1. triclinic Cu11 O12 [P1̄, No. 2]: r²SCAN+U+rVV10 cell volume per atom 10.5 Å³ per atom
2. monoclinic Ge3 O8 Ti1 [C2, No. 5]: HSE06 hybrid DFT cell volume per atom 17.4 Å³ per atom
3. perovskite PrScO₃: r2SCAN meta-GGA cell volume per atom 13.2 Å³ per atom; vs measured: volume = 13.01 Å³/atom (298 K, diffraction)
4. antiperovskite Mg₃SbN: r2SCAN meta-GGA cell volume per atom 16.3 Å³ per atom
5. triclinic ordered KFeSn₀.₅Si₂.₅O₈ [P1, No. 1]: r²SCAN+U cell volume per atom 15.2 Å³ per atom
6. ZrMoN [P4/nmm]: r²SCAN+rVV10 cell volume per atom 13.4 Å³ per atom
7. orthorhombic Cu1 Hg2 In1 S4 [Pmn2₁, No. 31]: r2SCAN meta-GGA cell volume per atom 23.5 Å³ per atom
8. MgTiV2O8 [C2/m]: HSE06 hybrid DFT cell volume per atom 12.1 Å³ per atom
9. orthorhombic La₂Ti₂O₇ [Cmc2₁, No. 36]: HSE06 hybrid DFT cell volume per atom 12.6 Å³ per atom; vs measured: La2Ti2O7 (P21): volume = 12.65 Å³/atom (diffraction)
10. hexagonal B42 Ba1 Mg30 [P6̄2m, No. 189]: r2SCAN meta-GGA cell volume per atom 12.2 Å³ per atom
11. tetragonal Hg1 Ti1 [P4/nmm, No. 129]: r2SCAN meta-GGA cell volume per atom 18.8 Å³ per atom; vs measured: Hg1 Ti1 (P4/mmm): volume = 18.29 Å³/atom (diffraction)
12. trigonal H2 O3 Si2 [P321, No. 150]: r²SCAN+D4 cell volume per atom 14.5 Å³ per atom; vs measured: H2 O3 Si2 (R-3): volume = 13.20 Å³/atom (diffraction)
13. cubic Ag1 Ge1 Hg1 Rh1 [F4̄3m, No. 216]: r²SCAN+rVV10 cell volume per atom 16.7 Å³ per atom
14. monoclinic Ge1 La1 Se4 [P2₁/m, No. 11]: r²SCAN+D4 cell volume per atom 24.6 Å³ per atom
15. rhombohedral C2 Hg2 Sc3 [R3̄m, No. 166], nonmagnetic calculation: r2SCAN meta-GGA cell volume per atom 17.6 Å³ per atom
16. tetragonal Bi6 O4 Sr13 [P4/mmm, No. 123]: r2SCAN meta-GGA cell volume per atom 31.1 Å³ per atom